{"compound": "PbSiSnGe", "space_group": "Pm, monoclinic", "system": "1/1 superlattice", "method": "PBEsol", "heat of formation [eV/atom]": 0.25}
{"compound": "HfTiN2", "space_group": "C2/m, monoclinic", "method": "r2SCAN+rVV10", "remark": "doubtful: it includes the strain energy of another functional's geometry", "heat of formation [eV/atom]": -2.06}
{"compound": "Cu6GaSn", "space_group": "P-6m2, hexagonal", "system": "1/1 superlattice", "method": "SevenNet-0 (machine-learned potential)", "heat of formation [eV/atom]": -0.04}
{"compound": "HfTiTa2N4", "space_group": "P2/m", "method": "RPBE", "remark": "doubtful: it includes the strain energy of another functional's geometry", "heat of formation [eV/atom]": -1.09}
{"compound": "InN", "measured": "formation enthalpy -17 kJ/mol, or -0.089 eV/atom (298 K, Barin thermochemical tables)", "method": "PBEsol", "heat of formation [eV/atom]": -0.01}
{"compound": "RuPtNi2Ge4", "space_group": "Pm, monoclinic", "method": "revPBE", "heat of formation [eV/atom]": -0.26}
{"compound": "Mo4S2Se5Te", "space_group": "P3m1, trigonal", "method": "MS2", "remark": "doubtful: it includes the strain energy of another functional's geometry", "heat of formation [eV/atom]": -0.66}
{"compound": "MoN", "space_group": "P6_3/mmc, hexagonal", "measured": "MoN (phase not stated): formation enthalpy -17 kcal/mol, or -0.369 eV/atom", "method": "PET-OMat-S (machine-learned potential)", "heat of formation [eV/atom]": -0.48}
{"compound": "YScAlInN4", "space_group": "Cm", "system": "1 + 1 superlattice", "method": "MACE-MPA-0 (machine-learned potential)", "heat of formation [eV/atom]": -1.05}
{"compound": "Pd2GeSi", "space_group": "Pmc2_1, orthorhombic", "method": "LDA", "remark": "doubtful: it includes the strain energy of another functional's geometry", "heat of formation [eV/atom]": -0.53}
{"compound": "α-FeSO4", "space_group": "Cmcm, orthorhombic", "measured": "formation enthalpy -932 kJ/mol (powder, 298.15 K, enthalpy of solution)", "method": "PBE", "heat of formation [eV/atom]": -1.23}
{"compound": "CuAgIn5Sn", "space_group": "P4mm", "system": "1 + 1 superlattice", "method": "BLYP", "heat of formation [eV/atom]": 0.07}
{"compound": "KSnP", "space_group": "P6_3mc, hexagonal", "method": "PBEsol", "heat of formation [eV/atom]": -0.37}
{"compound": "LaCo2Ge2", "space_group": "I4/mmm, tetragonal", "method": "vdW-DF-C09", "heat of formation [eV/atom]": -0.59}
{"compound": "CuPt-ordered Ga2PAs", "method": "PBEsol", "heat of formation [eV/atom]": -0.35}
{"compound": "MnCrNi2As2", "space_group": "Pmm2", "system": "1 + 1 superlattice", "method": "PET-OMat-S (machine-learned potential)", "heat of formation [eV/atom]": -0.14}
{"compound": "InAlAsBi", "space_group": "Pmm2", "method": "PET-MAD-S 1.6 (machine-learned potential)", "heat of formation [eV/atom]": -0.21}
{"compound": "PtPdGeSi", "space_group": "Pm", "method": "r2SCAN", "remark": "doubtful: it includes the strain energy of another functional's geometry", "heat of formation [eV/atom]": -0.52}
{"compound": "Ba4BiSb", "space_group": "I4mm", "system": "1 + 1 superlattice", "method": "PET-OMAD-S (machine-learned potential)", "heat of formation [eV/atom]": -0.83}
{"compound": "AgInTe2", "space_group": "I-42d, tetragonal", "measured": "formation enthalpy -123 kJ/mol", "method": "MACE-MPA-0 (machine-learned potential)", "heat of formation [eV/atom]": -0.32}
{"compound": "Al2SbAs", "space_group": "Pmn2_1, orthorhombic", "system": "2/2 superlattice", "method": "PBE", "heat of formation [eV/atom]": -0.30}
{"compound": "Si3Ge3Sn2", "space_group": "Pc, monoclinic", "system": "2/2 superlattice", "method": "MACE-MPA-0 (machine-learned potential)", "heat of formation [eV/atom]": 0.08}
{"compound": "Hf2Ti2CN", "space_group": "P2, monoclinic", "system": "2/2 superlattice", "method": "LDA", "heat of formation [eV/atom]": -1.09}
{"compound": "ZnIn2S4", "system": "atomically thin sheet", "method": "PBEsol", "remark": "doubtful: it includes the strain energy of another functional's geometry", "heat of formation [eV/atom]": -0.57}